Simulation summary

With HSE06 on r2SCAN+rVV10 geometries, we obtain for monolayer WS2 on monolayer MoS2 in the antiparallel AbA BaB configuration (stacking notation starts at the bottom, capitals mark anions, common in-plane lattice imposed on the layers) (remark: not checked against measurements) a computed band gap of 1.63 eV.
Calculations on an ordered monolayer of the carboxylic acid C5H10O2 (R-COOH → RCOO* + H*, R = butyl, H* on a surface anion) on adsorbate-free Cu2O(111) (4.84 molecules per square nanometre, with 3 in the computational cell) with BEEF-vdW on rev-vdW-DF2 geometries (remark: not checked against measurements; a non-stoichiometric surface may be more stable; not every molecule is bonded to the surface; protons moved, so the layer isn't quite the equation's product; includes a rearrangement of the surface) yield a reaction energy per molecule (from the uncoated surface and the gas, negative if favourable) of -1.32 eV.
With r2SCAN, we obtain for orthorhombic ZrPtGe (#62) (cell setting with b < a < c) a lattice constant a of 6.694 Å, a lattice constant b of 3.988 Å and a lattice constant c of 7.699 Å. In the lab, it shows a = 6.658, b = 3.975, c = 7.665 Å (powder XRD, on the paper's own axes).
With rev-vdW-DF2 on r2SCAN+rVV10 geometries, we obtain for the reaction Si-O + HBr → Si-Br + H-O of one molecule with one Si-O bond in a-Si2N2O (single typical site: bond length 1.63 Å, Si under attack with 2 O and 2 N neighbors, departing O with 2 Si neighbors and a bond angle of 135°) (remark: not checked against measurements; a learned potential made the glass) an energy of the molecule beside the bond before it reacts (relative to the free gas and the empty glass) of 3.27 eV.
Calculations on (cyclopentadienyl)tris(dimethylamido)hafnium adsorbed on a full inhibitor layer of butyl(dimethylamino)dimethylsilane (bound by SiMe2(nBu)(NMe2) + H* → SiC6H15* + C2H7N; 2.5 per nm²) on OH-terminated amorphous HfO2 (6.7 OH nm⁻²) (1.19 nm² supercell, gas pressure 10 Pa) with transition-state theory on HSE06-D3(BJ)//r2SCAN+rVV10 (remark: not checked against measurements; one patch of a glass that a learned potential made; with estimated vibrations) yield a log10 of the equilibrium fractional coverage by the intact molecule, ignoring reactions (250 °C) of -8.2.
With CCSD(T)//ωB97X-D3(BJ), we obtain for the gas-phase dissociative electron attachment e⁻ + WF4 → WF3 + F⁻ (remark: not checked against measurements; a ground state's spin is unsure) a thermochemical threshold energy at 0 K of 2.11 eV.
Calculations on a Ga atom (bonded to 4 O; 3.15 Å from the defect) at an O vacancy holding two H (charge +2; as one H on metal and a hydroxyl; the missing O was bonded to 2 In and 1 Ga; nearest metals Ga at 1.8 Å, In at 2.4 Å, Zn at 2.9 Å, In at 3.0 Å and In at 3.7 Å) in amorphous InGaZnO4 quenched at 270 K/ps with r2SCAN (remark: not checked against measurements; a learned potential made the glass; without the cell's charged background, about 0.2 eV higher per unit of positive charge; with the core hole its sign may differ) yield an initial-state Ga 1s binding-energy shift (relative to its element's mean in the defect-free film) of -0.07 eV and an initial-state Ga 1s binding-energy shift (relative to the same atom without the defect) of 0.02 eV.
With RPBE-D3//r2SCAN+rVV10, we obtain for H2S on hydroxylated rutile SnO2 (110) with 4.7 on-top OH and 4.7 bridging OH groups per nm² (non-dissociative adsorption, θ = 0.78 nm⁻²) (remark: not checked against measurements; depends on the slab's thickness) an adsorption energy (negative if bound) of -0.35 eV.
With rev-vdW-DF2, we obtain for rhombohedral MoF3 (#167) (remark: has imaginary modes; open d shells are described poorly without a U) a highest phonon frequency, without LO-TO splitting of 587 cm-1, a zero-point energy of 0.051 eV/atom and a vibrational entropy at 298 K per mole of formula units of 101.1 J/(mol K).
Calculations on the initial uptake of HfCl4 with no inhibitor on a-MoO3 vs. a-SiO2 substrate pair (the former modeling Mo native oxide with 4.1 OH/nm², the latter with 4.1 OH/nm²) (precursor partial pressure 10 Pa) with transition-state theory on r2SCAN+rVV10 (no better than guessing on published processes) (remark: this method missed its lab check on sticking probabilities; first steps on ideal surfaces, not a film's selectivity; one patch of a glass that a learned potential made; the slab has a lower form; this approach missed its lab check on selectivity) yield a log10 of the uptake rate on oxidised Mo over that on SiO2 (150 °C) of 0.0, a log10 of the uptake rate on oxidised Mo over that on SiO2 (250 °C) of -0.1 and a log10 of the uptake rate on oxidised Mo over that on SiO2 (350 °C) of -0.2.
Calculations on a Ga atom (neighbours O at 1.79, 1.85, 1.90 and 1.93 Å; nearest metal Ga at 2.71 Å; 3.42 Å from the defect) at an O vacancy (charge +2; the missing O was bonded to 3 Ga; nearest metals Ga at 1.8 Å, Ga at 2.2 Å, Ga at 2.4 Å, Ga at 2.4 Å and Ga at 3.2 Å) in amorphous Ga2O3 with HSE06 on r2SCAN geometries (remark: such values missed their lab check; a learned potential made the glass; includes a lasting rearrangement of the glass) yield a quadrupole coupling C_Q of ⁷¹Ga of 25.3 MHz and a field-gradient asymmetry η of 0.65.
Calculations on gaseous Pb(OH)3 (name: trihydroxolead) with binary-encounter-Bethe (BEB) theory on Hartree-Fock orbitals with an ωB97M-V threshold (remark: not checked against measurements; too low, as an outer core shell is left out) yield an electron-impact ionization rate coefficient (Maxwellian electrons, kT = 2 eV) of 1.3e-16 m³/s, an electron-impact ionization rate coefficient (Maxwellian electrons, kT = 3 eV) of 1.2e-15 m³/s, an electron-impact ionization rate coefficient (Maxwellian electrons, kT = 5 eV) of 8.8e-15 m³/s and an electron-impact ionization rate coefficient (Maxwellian electrons, kT = 10 eV) of 5.1e-14 m³/s.
With r2SCAN+rVV10, we obtain for a 2-atom Rh cluster on Ru(0001), with a full layer of H in fcc hollows (lowest-energy structure found, surface reactions included) (remark: this method missed its lab check; it reacts with the surface, and a lower structure may well be missing) a binding energy per atom against isolated adatoms (positive if bound) of 0.50 eV, an energy per atom relative to the bulk metal of 1.29 eV and a binding energy per atom against free atoms (positive if bound) of 4.50 eV.
With harmonic transition-state theory on RPBE//rev-vdW-DF2, we obtain for the reaction CH2NH2* → CHNH2* + H* on Al/Sc-terminated Al3Sc(111) a log10 of the forward rate constant in s⁻¹ (200 °C) of 1.2, a log10 of the forward rate constant in s⁻¹ (300 °C) of 3.2, a log10 of the forward rate constant in s⁻¹ (400 °C) of 4.6 and a log10 of the backward rate constant in s⁻¹ (300 °C, per site at unit coverages) of 1.9.
Calculations on a free-standing (0001) film of 12 cation layers cut from layered hexagonal (P63/mmc) AlN (hkl relative to a 3.3 Å × 3.3 Å × 4.1 Å cell, unpassivated) with r2SCAN+rVV10 (remark: not checked against measurements) yield a mean bond length in cation layer 1 (counted from the surface, mean of both faces) of 1.922 Å, a mean bond length in cation layer 2 (counted from the surface, mean of both faces) of 1.945 Å, a mean bond length in cation layer 3 (counted from the surface, mean of both faces) of 1.942 Å, a mean bond length in cation layer 4 (counted from the surface, mean of both faces) of 1.943 Å, a mean bond length in cation layer 5 (counted from the surface, mean of both faces) of 1.943 Å and a mean bond length in cation layer 6 (counted from the surface, mean of both faces) of 1.943 Å.
With r2SCAN, we obtain for Al2O3 (R-3c) (corundum-type structure, in compression along [0001], other stresses relaxed) a stiffness of the softest long-wavelength acoustic wave (at 20% compressive strain) of 114.3 GPa and a stiffness of the softest long-wavelength acoustic wave (at 22% compressive strain) of 64.2 GPa.
Calculations on a shorted capacitor of tetragonal (P4mm) PbZr0.5Ti0.5O3 (001) between IrO2-ended SrIrO3(001) electrodes (17 cation planes thick, ending in PbO, ordered alloy, cubic perovskite SrIrO3 strained to fit the film, abrupt single-domain model, at the interface that the polarization points away from) with r2SCAN+rVV10 (remark: not checked against measurements) yield a distance from the film's outermost cations to the electrode's first plane of 2.42 Å, a buckling of the electrode's first plane of 0.21 Å, a Bader charge of the nearer half of the electrode of -0.09 e/nm², a mean Bader charge of the film's outermost O of -1.06 e and a greatest height of the film's O beyond its outermost cations of 0.40 Å.
With HSE06-D3(BJ)//r2SCAN+rVV10, we obtain for the reaction Ru(chd)(CO)3 → RuC9H8O3(NH2)* (in which the surface's Si-N bond parts, with what it took from the surface in brackets; Ru(chd)(CO)3 = tricarbonyl(1,3-cyclohexadiene)ruthenium) at a full inhibitor layer of acetylacetone (enol) (bound by Hacac + NH2* → C5H7O2* + NH3; 3.4 per nm²), less one molecule per cell, on amorphous Si3N4 with 4.3 NH2 and 4.3 NH per nm² (1.16 nm² cell) (remark: not checked against measurements; a lower path may exist; its edge-sharing tetrahedra may be unusually reactive; one patch of a glass that a learned potential made; the slab has a lower form) a transition-state energy (relative to the separated reactants) of 1.13 eV, an activation barrier (from the adsorbed state) of 1.90 eV and a shift of the transition-state energy by the inhibitor (inhibited less uninhibited surface, each at its best site) of 0.33 eV.
With rev-vdW-DF2//r2SCAN+rVV10, we obtain for the reaction HfCp(NMe2)3 → Hf(C5H5)(NMe2)2* + NMe2* (HfCp(NMe2)3 = (cyclopentadienyl)tris(dimethylamido)hafnium) on clean Cu(111) surface (supercell area of 0.88 nm²) (remark: r2SCAN+rVV10 missed its lab check on barriers; crowded by its periodic images) an activation barrier (from the adsorbed state) of 0.60 eV and a transition-state energy (relative to the separated reactants) of -0.19 eV.
With ωB97M-V//ωB97X-D3(BJ), we obtain for the gas-phase dissociation SnCl2(NMe3)⁺ → SnCl2 + NMe3⁺ (remark: not checked against measurements) a dissociation energy at 0 K of 0.54 eV.
With HSE06 on r2SCAN geometries, we obtain for an In atom (bonded to 5 O; 3.51 Å from the defect) at an O vacancy (charge 0; the missing O was bonded to 1 In and 3 Zn; nearest metals Zn at 1.5 Å, Zn at 1.7 Å, Zn at 1.7 Å, Zn at 2.7 Å and In at 3.0 Å) in a-InZnO (In:Zn = 1:1) (remark: such values missed their lab check, which had only other elements; a learned potential made the glass; it may ionize in a larger cell; includes a lasting rearrangement of the glass) a quadrupole coupling C_Q of ¹¹⁵In of 192 MHz.
With LAK on r2SCAN geometries, we obtain for a Ga atom (neighbours O at 1.86, 1.86 and 1.87 Å; H at 1.53 Å; nearest metal Zn at 2.88 Å; 1.53 Å from the defect) at interstitial H (charge -1; as H on metal; nearest metals Ga at 1.5 Å, Ga at 2.3 Å, Zn at 2.5 Å, Zn at 3.0 Å and Ga at 3.1 Å) in amorphous In-Ga-Zn oxide (In:Ga:Zn = 1:1:4) (remark: such values missed their lab check; a learned potential made the glass; usually not the lowest form at this charge) a quadrupole coupling C_Q of ⁷¹Ga of -24.0 MHz and a field-gradient asymmetry η of 0.21.
With optB88-vdW//rev-vdW-DF2, we obtain for the reaction Ti(NH2)I4* → Ti(NH2)I3* + I* on N/Ti-terminated TiN(100) (remark: the same calculation in rev-vdW-DF2 missed its lab check) an activation barrier from the adsorbed reactant of 0.26 eV.
Calculations on an O atom (bonded to 2 In, 1 Ga and 1 Zn at 1.88 to 2.21 Å) in amorphous oxide with a metal composition of In:Ga:Zn = 2:1:1 (defect-free, melt-quenched sample 4) with LAK on r2SCAN geometries (remark: such values missed their lab check; a learned potential made the glass) yield a quadrupole coupling C_Q of ¹⁷O of 2.96 MHz.
Calculations on the reaction Ti(CH3CH(CH3)O)4(g) + 3 Al(CH3)3(g) → Al3Ti(s) + 4 CH3C(CH3)O(g) + 3 CH3CCH(g) + 19/2 H2(g) with r2SCAN+rVV10//rev-vdW-DF2 (remark: this method missed its lab check, putting depositions too far uphill) yield an electronic reaction energy of 15.48 eV, a reaction free energy with each gas at 1 bar (200 °C) of 6.15 eV, a reaction free energy with each gas at 1 bar (300 °C) of 4.60 eV and a reaction free energy with each gas at 1 bar (400 °C) of 3.05 eV.
With ωB97M-V//ωB97X-D3(BJ), we obtain for the loss of Cl⁻ from PtCl2 on gas-phase electron attachment to leave neutral PtCl (remark: not checked against measurements) a thermochemical threshold energy at 0 K of -0.25 eV.
Calculations on aqueous [Co(H2PO4)(H2O)5]²⁺ (octahedral, singlet, ligand bound by 1 phosphoryl O, protonated at phosphoryl O ×2; ligand, in any protonation state: phosphate) with B3LYP-D4/C-PCM with 12 explicit outer waters (remark: a structure keeps a stray imaginary mode) yield a mean bond length from Co to the ligand's phosphoryl O of 1.889 Å, a mean bond length from Co to water of 1.926 Å, a number of hydrogen bonds donated to the outer waters of 10 and a number of hydrogen bonds accepted from the outer waters of 2.
With r2SCAN+rVV10, we obtain for Rh_4 on clean β-Mo2N(001) (without surface reaction) (remark: this method missed its lab check; the slab's magnetism may be an artefact) an energy of the heaped or upright form less the flat-lying form of 0.98 eV.
Calculations on the gas-phase dissociative ionization e⁻ + Ru(allyl)(CO) → Ru(CO)⁺ + allyl + 2 e⁻ with B2GP-PLYP-D3(BJ)//ωB97X-D3(BJ) (remark: not checked against measurements) yield a thermochemical threshold energy at 0 K of 10.70 eV.
With LAK on r2SCAN geometries, we obtain for an O atom (bonded to 4 In; 3.44 Å from the defect) at an O vacancy holding one H (charge +1; as H on metal; the missing O was bonded to 3 In; nearest metals In at 1.8 Å, In at 2.1 Å, In at 3.5 Å, In at 3.6 Å and In at 3.6 Å) in a-InZnO (In:Zn = 2:1) (remark: such values missed their lab check; a learned potential made the glass; includes a lasting rearrangement of the glass) a quadrupole coupling C_Q of ¹⁷O of -2.22 MHz.
Calculations on the reaction AsH3(g) → AsH2* + H* (dissociative adsorption; AsH2 goes to the Ga atom and H to the Si atom) at the two atoms of one dimer (bare Si and bare Ga) on 2×1 reconstruction of the clean Si(001) surface (surface supercell of 2.36 nm²) with r2SCAN+rVV10 (remark: this method missed its lab check on barriers; a lower path may exist) yield a transition-state energy (relative to the separated reactants) of 0.03 eV and a reverse barrier of 1.76 eV.
Calculations on the aqueous half-reaction [Ti(OH)(H2O)5]³⁺ + H⁺ + e⁻ ⇌ [Ti(H2O)6]³⁺ with PBE0-D3(BJ)/SMD//B3LYP-D4 with no outer waters (remark: the same calculation in ωB97M-V/SMD missed its lab check; the method's mean absolute error on like measurements is 0.38 V) yield a standard reduction potential vs SHE of 0.88 V.